## monoclinic SrCaVO₃ in P2/c, no. 13, 2/2 SL
DFT-PBEsol results
remark: not the ground state
maximum local spin moment: 2.206 μB

## MoBO4 in I-4
DFT (r2SCAN) results
maximum local spin moment: 0.817 μB

## Fe2KSe2 in I4/mmm
hybrid DFT (HSE06) results
maximum local spin moment: 3.239 μB

## tetragonal MgIr₂CoC in P4/mmm, no. 123
BLYP results
remark: doubtful
maximum local spin moment: 0.989 μB

## trigonal Sr₂MnZnO₂S₂ in P3m1, no. 156
WC results
maximum local spin moment: 3.971 μB

## Y2Co3RuSi2Ge2 in Pmm2, 1 + 1 superlattice
DFT-PBEsol results
remark: doubtful
maximum local spin moment: 0.140 μB

## SrFeO2 in Cmcm
AM05+U results
maximum local spin moment: 3.777 μB
lab value: SrFeO2 (P4/mmm): ordered moment = 3.6 μB (for Fe, 10 K, neutron powder diffraction)

## huebnerite MnWO₄
mTASK results
remark: not the ground state
maximum local spin moment: 4.662 μB
lab value: ordered moment = 4.6 μB (for Mn, at a low temperature, by neutron powder diffraction, on a polycrystal)

## Y2FeAu in P4/mmm
DFT (r2SCAN) results
remark: doubtful
maximum local spin moment: 2.625 μB

## tetragonal Eu₂HFCl₂ in P-4m2, no. 115, 1/1 SL
DFT (r2SCAN) results
maximum local spin moment: 6.589 μB

## tetragonal AmOCl in P4/nmm, no. 129
LDA+U results
maximum local spin moment: 6.097 μB

## CrSCl, sheet, two layers, turned 180°, Cl over Cr
LDA (VWN) results
maximum local spin moment: 2.797 μB

## orthorhombic CrWMn₂O₈ in Amm2, no. 38, 1/1 SL
DFT-PBEsol results
maximum local spin moment: 3.854 μB

## monoclinic KRbGd₂Se₂S₂ in P2/m, no. 10, 1/1 SL
MGGAC results
maximum local spin moment: 6.812 μB

## hexagonal CoPd₂InSb in P-6m2, no. 187
GAM results
remark: doubtful
maximum local spin moment: 0.793 μB

## Sr2MnZnO2SeS in P3m1, 2 + 2 superlattice
DFT-PBEsol results
maximum local spin moment: 4.198 μB
median photon energy of the optical transitions: 5.928 eV